According to optB86b-vdW, tin selenohypodiphosphate in C2/m, #12 has a cell volume per atom of 28.1 Å³/atom. Experimentally, Sn2P2Se6 (P21/c) has a volume of 25.23 Å³/atom (diffraction).

According to r²SCAN, Li2Mg(CO3)2 in R-3, #148 has a cell volume per atom of 9.1 Å³/atom.